GGA-PBEsol gives NiPtSi2 in No. 26 (under uniaxial strain of -3.6% in the [010] direction) an average volume per atom of 13 Å³/atom.
PW91 gives Ag4SSe in No. 38 an average electron effective mass of 0.28 m₀.
GGA-PBEsol predicts that L10 PdMn in P4/mmm (remark: not the ground state) has a net magnetization of 2.2 μB per atom.
GGA-PBE gives an isolated sheet of tungsten dioxide an EA of 5.3 eV.
AM05 predicts that B2 CuPd in Pm-3m (-2% biaxial strain in the (001) plane) has an average volume per atom of 13 Å³/atom. Measurements on unstrained CuPd (Pm-3m) find a volume of 13.34 Å³/atom (diffraction).
GGA-PBEsol predicts that indium tantalate in No. 115 has an average volume per atom of 11 Å³/atom. Measurements on InTaO4 (P2/c) find a volume of 11.98 Å³/atom (diffraction).
r²SCAN predicts that δ′-Al3Li in No. 221 (under uniaxial strain of +1.5% in the [111] direction) has an average volume per atom of 16 Å³/atom.
GGA-PBEsol predicts that RuPd in No. 123 (constrained to the NiRu lattice) has a K0 of 553 GPa.
GGA-PBEsol predicts that W3TaCN3 in No. 8 has a ΔEf of -0.2 eV/atom.
GGA-PBEsol predicts that CuPt-ordered InGaSb2 in R3m has a calculated density of 5.624 g/cm³ and an average nearest-neighbor distance ⟨dNN⟩ of 2.694 Å.
GGA-PBEsol gives β-FeP4 in C2/c (-1.5% biaxial strain in the (001) plane) a harmonic mean of the directional hole effective masses of 0.818 m₀, a strain energy per atom of 8.778 meV/atom and a half-trace of the in-plane stress tensor (compression negative) of -6.733 GPa.
LDA gives wurtzite AlN in P63mc (+0.8% uniaxial strain along [0001]) a harmonic mean of the directional hole effective masses of 0.719 m₀, a strain energy per atom of 0.594 meV/atom and a longitudinal stress in uniaxial tension (+) or compression (−) of 2.632 GPa.
GGA-PBE gives CsCl-type LiAg an average volume per atom of 16 Å³/atom. Measurements on it find a volume of 15.90 Å³/atom (diffraction).
TPSS gives GeTiO3 in Pm-3m a calculated Eg (direct) of 2.193 eV.
GGA-PBEsol predicts that Rh3Mo2 in No. 164 (at 20 GPa) has an average volume per atom of 13 Å³/atom.
WC predicts that TiLaO2Te in No. 123 has a D(E) averaged from about 0.2 eV below to about 0.2 eV above EF of 0.433 states/eV per atom.
MACE-MPA-0 (machine-learned potential) predicts that Li6O2ClBr in No. 123 (biaxially strained by +2% in the (001) plane) has an average volume per atom of 13 Å³/atom.
GGA-PBE gives MnNbZr in No. 74 a unit cell dimension a of 5.299 Å, a unit-cell edge length b of 5.521 Å, a c of 7.093 Å, a calculated density of 7.653 g/cm³ and an average nearest-neighbor distance ⟨dNN⟩ of 2.708 Å.
vdW-DF-C09 predicts that In2LaBO6 in No. 155 (remark: doubtful: it includes the strain energy of another functional's geometry) has a ΔEf of -2.1 eV/atom.
PBE+D3(BJ) gives MoWV2S8 in No. 25 an average volume per atom of 17 Å³/atom.
GGA-PBE gives Ga2In5PAs6 in No. 160 (biaxially strained by -1.5% in the (0001) plane) a calculated band-gap energy of 0.0 eV.
EAM (force field) gives AgMo5 in No. 10 (remark: without LO-TO splitting) a highest phonon wavenumber at q = 0 (without LO–TO splitting) of 271 cm-1.
rev-vdW-DF2 predicts that Pb2ScTaO6 in Pmm2 (remark: doubtful) has a harmonic mean of the directional hole effective masses of 0.551 m₀.
GFN1-xTB (tight binding) gives AlGa3SbPAs2 in No. 6 (biaxially strained by +1.5% in the (001) plane) a strain energy per atom of 3.932 meV/atom and a half-trace of the in-plane stress tensor (compression negative) of 1.690 GPa.
r²SCAN predicts that Ta6GeSi in No. 200 (biaxially strained by +1% in the (110) plane) has a calculated band-gap energy of 0.0 eV.
r²SCAN predicts that Ti2ZrHfN4 in No. 12 has an average volume per atom of 11 Å³/atom.
LDA gives Cd5STe4 in No. 160 a unit cell dimension a of 4.451 Å, a c of 54.55 Å, a calculated density of 5.880 g/cm³ and an average nearest-neighbor distance ⟨dNN⟩ of 2.694 Å.
PET-OMat-S (machine-learned potential) predicts that In2AuCo in No. 65 (remark: without LO-TO splitting) has a highest phonon wavenumber at q = 0 (without LO–TO splitting) of 212 cm-1.
GGA-PBEsol predicts that WTiC in No. 156 has a K0 of 257 GPa.
MACE-MPA-0 (machine-learned potential) predicts that Ga6N5P in Cm has a ΔEf of -0.3 eV/atom.
r²SCAN gives AlGaO3 in No. 8 a calculated band-gap energy of 3.9 eV. Experiment gives AlGaO3 (alloy, R-3c) a band gap of 6.45 eV (film, XPS energy-loss onset).
MACE-MPA-0 (machine-learned potential) predicts that Zn5Mg3Se8 in No. 6 has an average volume per atom of 25 Å³/atom.